Calculated properties

orthorhombic BF4Na, applied [010]–[001] shear of +3.6% by r2SCAN => computed electronic band gap 9.11 eV
As2Cd4S (space group P3m1), ε_biax = -3% in the (0001) plane by MACE-MPA-0 (machine-learned potential) => strain energy Es 14.23 meV atom⁻¹, half-trace of the in-plane stress tensor (compression negative) -2.596 GPa
Cs2PNO6 (space group Pm) by PBEsol => unit cell dimension a 5.084 Å, lattice parameter b 6.003 Å, c-axis lattice parameter 7.688 Å, ρ 3.019 g cm⁻³, mean nearest-neighbor separation 1.702 Å, β angle of the conventional unit cell 107.5 °
c-HfO2 by GW (G0W0 from PBE) => computed electronic band gap 5.51 eV [measured: HfO2 (phase not stated): band gap 5.5 eV (approximate)]
FeTaO4 (space group Cmmm) by PBEsol (remark: not the ground state) => ΔHf -2.12 eV atom⁻¹
MnSe3Sn (space group R3), under uniaxial strain of +1% in the [0001] direction by r2SCAN => magnetization M 0.77 μ_B/atom
cubic AsGa, biaxially strained by +3% in the (001) plane, cell otherwise fixed by MACE-MPA-0 (machine-learned potential) (remark: without LO-TO splitting) => maximum zone-center phonon frequency (no LO-TO splitting) 228 1/cm [measured: unstrained AsGa (F-43m): highest zone-centre phonon 269 cm⁻¹ (far-infrared ellipsometry)]
Co5NiTi2W2 (space group P4/mmm) by PBE => ρ 10.53 g cm⁻³, mean nearest-neighbor separation 2.542 Å, unit cell dimension a 3.016 Å, c-axis lattice parameter 14.16 Å, ⟨dNN⟩ (W site, 9-fold coordination) 2.575 Å
Ag2La (space group P6/mmm), using the LaCu2 cell parameters by r2SCAN (remark: without LO-TO splitting) => maximum zone-center phonon frequency (no LO-TO splitting) 271 1/cm
Ag2AlGaS4 (space group Aem2) by PBEsol => computed electronic band gap 0.41 eV
N2OSiTi (space group P2_1), ε_biax = +1.5% in the (001) plane by PET-OMat-S (machine-learned potential) => V/N 14.4 Å³ per atom
Ba2La2Ni4O11 (space group Cmmm) by r2SCAN => magnetization M 0.21 μ_B/atom